Computed values

r2SCAN gives defect chalcopyrite zinc aluminum telluride a cell volume per atom of 31.1 Å^3/atom.
r2SCAN predicts that cubic NpBi₃ in Pm3̄m has a cell volume per atom of 30.3 Å^3/atom.
r2SCAN predicts that tetragonal Mg₂WPt₉ in P4/mmm has a cell volume per atom of 15.2 Å^3/atom.
r2SCAN+rVV10 predicts that γ-MgH2 in Pbcn has a cell volume per atom of 9.8 Å^3/atom. In experiments on MgH2 (P42/mnm), the volume is 10.27 Å³/atom (diffraction).
r2SCAN+rVV10 gives Zn2SnGeP4 in I-4 a cell volume per atom of 21.0 Å^3/atom.
HSE06+D3 gives rhombohedral Te₄O₉ in R3̄ a cell volume per atom of 13.8 Å^3/atom. When Te4O9 (R-3) is measured, the volume is 13.97 Å³/atom (diffraction).
r2SCAN predicts that hexagonal LiBaP in P6̄m2 has a cell volume per atom of 25.4 Å^3/atom.
r2SCAN gives hexagonal Hf₂ZrO in P6₃/mmc a cell volume per atom of 17.6 Å^3/atom.
r2SCANh predicts that Sn2(PO4)2(SO4) in Cc has a cell volume per atom of 13.9 Å^3/atom.
r2SCAN+rVV10 gives La2SiO5 in C2/c a cell volume per atom of 15.2 Å^3/atom.
r2SCAN predicts that orthorhombic LaPd₂Te₂ in Pnma has a cell volume per atom of 24.8 Å^3/atom.
HSE06 predicts that delafossite CuInO2 in R-3m has a cell volume per atom of 13.7 Å^3/atom. In the lab, it shows a volume of 13.60 Å³/atom (diffraction).